First-principles data

Q: What does PBEsol give for intermetallic LaY3Pt4Bi4 (Cm)?
A: The E_f is -1.04 eV/atom.

Task: estimate the PBE result for intermetallic Lu6AuCd (Pm-3) (under an applied pressure of 2 GPa).
Answer: density of states within about 0.2 eV of the Fermi energy 1.168 states/eV per atom

As measured, SiO2 (amorphous) has an electron mass of 0.5 m_e (film, tunnelling effective mass, thermally grown thin oxide, Fowler-Nordheim tunnelling).
Task: estimate the PBEsol+D3(BJ) result for silicon dioxide (I-4).
Answer: electron effective mass 0.56 m_e

Experimentally, V (Im-3m) at ambient pressure has a volume of 13.83 Å³/atom (diffraction).
Q: What does WC give for V (Im-3m) (at 1.5 GPa)?
A: The volume per atom is 12.9 Å^3/atom.

Q: What does SevenNet-0 (machine-learned potential) give for intermetallic TaNbW4 (F-43m)?
A: The E_f is -0.13 eV/atom.

Task: estimate the MACE-MPA-0 (machine-learned potential) result for the rubidium lithium tantalum oxide RbLiTa2O6 (R3m).
Answer: E_f -2.74 eV/atom

Task: estimate the LDA result for Pb3Ge5 (P3m1) (on the lattice of Sn3Ge5).
Answer: density of states within about 0.2 eV of the Fermi energy 0.263 states/eV per atom

Q: What does LAK give for Sn2Ge5Si (P3m1) (uniaxial [0001] strain of +0.75%)?
A: The volume per atom is 27.0 Å^3/atom.

Q: What does r²SCAN give for tantalum arsenide (I41md) (+1.6% (001) biaxial strain)?
A: The lowest ω_opt(Γ) (< 0 if imaginary) is 120.2 cm^-1.

Task: estimate the r²SCAN result for intermetallic Ru2Co3Ni3 (P4mm).
Answer: density of states within about 0.2 eV of the Fermi energy 0.847 states/eV per atom, spin polarization near EF -31.54 % and max. atomic spin moment ms 1.839 μ_B

Task: estimate the SevenNet-l3i5 (machine-learned potential) result for intermetallic NiAgCu2 (R3m).
Answer: E_f 0.16 eV/atom

Task: estimate the HSE06@PBE result for HZO (I-4m2).
Answer: calculated Eg 5.97 eV

Task: estimate the MACE-MPA-0 (machine-learned potential) result for tetragonal lanthanum dicarbide (+1.6% axial strain along [001] at fixed cross-section) (remark: without LO-TO splitting).
Answer: highest Γ-point phonon frequency 1647 cm^-1

Task: estimate the PBE+U result for RbMg3NiF9 (P-6c2).
Answer: max. atomic spin moment ms 1.850 μ_B

Task: estimate the r2SCAN+D4 result for CuInCl4 (P2/m).
Answer: E_f -1.10 eV/atom

Task: estimate the PBE+D3(BJ) result for NbW2MoS8 (Imm2) (-3% uniaxial strain along [001]).
Answer: volume per atom 17.2 Å^3/atom

Q: What does PBEsol give for the indium gallium aluminum antimonide InGa2Al2Sb5 (Imm2) (+1% (100) biaxial strain)?
A: The volume per atom is 30.5 Å^3/atom.

Q: What does PBE give for TaOS (Pmn21) (under an applied pressure of 6 GPa)?
A: The volume per atom is 14.9 Å^3/atom.

Task: estimate the LDA result for Mo2TiS6 (C2/m).
Answer: density of states within about 0.2 eV of the Fermi energy 0.354 states/eV per atom

Task: estimate the HSE06 result for GeSi7 (Cm).
Answer: calculated minimum direct band gap 1.452 eV

Q: What does PBE give for the yttrium vanadium manganese germanide Y3V8MnGe10 (Cm)?
A: The volume per atom is 16.1 Å^3/atom.

Task: estimate the HSE06@PBE result for Cs3RbClI3 (R-3m).
Answer: calculated minimum direct band gap 4.712 eV

Q: What does PBE give for the yttrium scandium indium nitride YSc2In2N5 (Immm)?
A: The shear modulus (VRH average) is 108.8 GPa, the Young's modulus (Voigt–Reuss–Hill average) is 269.1 GPa, the Poisson's ratio from the Hill-averaged bulk and shear moduli is 0.237, the speed of sound (longitudinal, polycrystalline) is 7.129 km/s and the polycrystalline transverse sound velocity is 4.186 km/s.

Task: estimate the r²SCAN result for GeYSb3Te7 (P3m1).
Answer: mh* (harmonic average over directions) 0.104 m_e

Task: estimate the HSE06@PBE result for AlNbC2 (P63mc).
Answer: calculated minimum direct band gap 1.966 eV

Q: What does PBE give for AlB4N3P2 (Cm)?
A: The density of states within about 0.2 eV of the Fermi energy is 0.152 states/eV per atom.

Measurements on Nb3Pb (Pm-3n) find a volume of 18.30 Å³/atom (diffraction).
Q: What does LDA give for A15 Nb3Pb (Pm-3n)?
A: The volume per atom is 18.5 Å^3/atom.

Task: estimate the HSE06 result for BaSrAl8 (Cmmm) (-0.8% uniaxial strain along [100]).
Answer: calculated Eg 0.00 eV

Q: What does r²SCAN give for a sheet of VWS2Se2 (remark: doubtful: the average over energy may be far from the value at the Fermi level itself, and can even change the other way)?
A: The density of states within about 0.2 eV of the Fermi energy is 0.432 states/eV per atom.

Experiment gives Co (Fm-3m) a volume of 11.17 Å³/atom (diffraction).
Q: What does MACE-MPA-0 (machine-learned potential) give for Co (Fm-3m)?
A: The volume per atom is 10.9 Å^3/atom.

Task: estimate the r²SCAN result for GeSi4C5 (R3m) (under an applied pressure of 0.5 GPa).
Answer: calculated Eg 0.00 eV

Task: estimate the r²SCAN result for intermetallic SnIn (Fd-3m) (remark: doubtful: it includes the strain energy of another functional's geometry).
Answer: E_f 0.12 eV/atom